vacancy-ordered double perovskite PtCs2Cl6 (space group Fm-3m) by DFT-PBEsol -> volume 29.4 Å^3/atom; vs experiment: volume 29.35 Å³/atom (diffraction)
Ga4NPAs2 (space group I-4), -1% biaxial strain in the (001) plane by DFT-PBEsol -> volume 18.4 Å^3/atom
Sn2PbSrO6 (space group Amm2) by mBJ -> calculated E_gap 2.19 eV
Zn2SrAs2 (space group P-3m1) by DFT-PBEsol -> calculated E_gap 0.33 eV
Ga4ScYN6 (space group Cm) by DFT-PBEsol -> harmonic mean of the directional hole effective masses 1.449 m₀
Ni2CoFe (space group R-3m) by EAM (force field) (remark: without LO-TO splitting) -> highest-frequency Γ mode without LO–TO splitting 308 1/cm
SnO, 2D slab by DFT (LDA) -> calculated E_gap 2.48 eV
CoMnSb2As2 (space group Pm), +3.6% shear strain between [010] and [001] by DFT-PBE -> density of states N(E) averaged over approximately E_F ± 0.2 eV 0.444 states/eV per atom, spin polarisation of the electronic states near the Fermi level -34.99 %, maximum spin magnetic moment on a single atom 2.291 Bohr magnetons, strain energy 3.293 meV per atom, τ 1.564 GPa
SbO2 (space group I41/amd) by DFT-r2SCAN (remark: doubtful) -> E − E(C2/c) 310.6 meV per atom
ordered Zn0.5Hg0.5I2 (space group P-4m2) by SevenNet-0+D3(BJ) (machine-learned potential) -> volume 37.8 Å^3/atom
WHfC2 (space group P3m1) by PET-OMat-S (machine-learned potential) -> formation energy per atom -0.02 eV atom⁻¹
SnGa2Cd3O8 (space group Cm), -1.2% biaxial strain in the (001) plane by DFT (LDA) -> electron band mass 0.17 m₀
Pt4S3Se3Te2 (space group Pm) by DFT (LDA) -> density of states N(E) averaged over approximately E_F ± 0.4 eV 0.253 states/eV per atom
SbOBr, 2D slab by revPBE -> valence band maximum below the vacuum level 6.43 eV
ZrAl2BaO6 (space group R32) by DFT (LDA) -> formation energy per atom -3.29 eV atom⁻¹
ordered Ga0.75Al0.25P (space group Pmm2), -2% uniaxial strain along [001] by PET-OMat-S (machine-learned potential) -> volume 20.7 Å^3/atom